Calculated properties

PdSe (space group No. 135); r²SCAN0; volume 19.7 Å³/atom; vs experiment: volume = 19.50 Å³/atom (153 K, diffraction)
gamma-Ge3N4 (space group No. 227); RPBE; volume 10.5 Å³/atom
Cs2AgBiBr6 (space group Fm-3m); DFT (PBE); volume 37.8 Å³/atom
Ag5CsTe3 (space group No. 136); r²SCANh; volume 28.1 Å³/atom; vs experiment: volume = 27.51 Å³/atom (diffraction)
Rh2Si (space group No. 62); PET-OMATPES (a learned potential that was trained on r²SCAN), at its own relaxed structure and not DFT's; volume 13.2 Å³/atom
B2 TiNi (space group Pm-3m); revPBE; volume 13.9 Å³/atom; vs experiment: TiNi (P21/m): volume = 13.69 Å³/atom (diffraction)
SrN2O6 (space group No. 205); optB88-vdW; volume 13.0 Å³/atom; vs experiment: volume = 13.09 Å³/atom (diffraction)
Ba3InS4Cl (space group I4/mcm); MS2; volume 28.2 Å³/atom; vs experiment: volume = 27.93 Å³/atom (296 K, diffraction)
W2BiSmO9 (space group No. 62); revPBE+D3; volume 14.3 Å³/atom; vs experiment: volume = 14.09 Å³/atom (293 K, diffraction)
Mn2SrAs2 (space group No. 164); PBE+U; volume 24.7 Å³/atom
scheelite-type NaIO4; DFT (r2SCAN); volume 13.9 Å³/atom; vs experiment: volume = 14.18 Å³/atom (diffraction)
LiH3Se2O6 (space group No. 7); r²SCAN0; volume 10.6 Å³/atom; vs experiment: volume = 10.77 Å³/atom (diffraction)